Compound	Symmetry	System	Functional	Remark	Result	observed
HfSi2C3	P63mc	-	GLLB-SC	-	directionally averaged hole effective mass (harmonic mean) 0.551 m_e	-
GeSiO4	Cmmm	+1.5% axial strain in the [100] direction	DFT-PBEsol	-	static k value 12.7	-
aluminum trichloride	C2/m	+0.5% axial strain in the [010] direction	PBEsol+D3	-	theoretical smallest valence-to-conduction band gap at the same k-point 4.901 eV	-
In2Al2P3As	Pm	-	HSE06@PBE	-	theoretical smallest valence-to-conduction band gap at the same k-point 1.769 eV	-
Ag2Cu3InSn2	Pm	-	DFT-r2SCAN	-	lattice parameter a 5.370 angstrom; length of lattice vector b 4.186 angstrom; unit-cell parameter c 6.447 angstrom; calculated density 8.753 g/cm^3; mean NN distance 2.650 angstrom; conventional-cell β 96.81 °	-
NaLi2CuTiSe4	P-42m	(001) in-plane biaxial strain of -3%, no out-of-plane cell relaxation	DFT-PBE	-	me* 1.20 m_e	-
zinc blende gallium(III) nitride	F-43m	-	DFT-PBE	-	bulk modulus B 172 GPa	GaN (hexagonal): bulk modulus = 210 GPa (derived from measured elastic constants, Brillouin scattering)
AgNbP2	R-3m	-	DFT-PBEsol	-	calculated density 6.643 g/cm^3; mean NN distance 2.589 angstrom; lattice parameter a 3.120 angstrom; unit-cell parameter c 23.36 angstrom; Nb-site bond length averaged over the 6 nearest neighbours 2.522 angstrom	-
NaLaRu2O6	I-42m	-	DFT-PBE	-	cell volume per atom 11.9 Å3/atom	-
β-antimony(III,V) oxide	C2/c	uniaxial [001] strain of +1.6%, laterally clamped	PBEsol+D3(BJ)	doubtful	directionally averaged hole effective mass (harmonic mean) 2.428 m_e	-
Al4PAsSb2	Cm	(100) in-plane biaxial strain of +2%, no out-of-plane cell relaxation	DFT-PBEsol	-	energy difference ΔE with respect to the unstrained lattice 9.049 meV per atom; mean in-plane stress σ∥ (positive = tensile) 2.787 GPa	-
vanadia	I4/mmm	4 GPa	DFT-PBE	-	cell volume per atom 15.1 Å3/atom	V2O5 (Pmmn) at ambient pressure: volume = 12.65 Å³/atom (diffraction)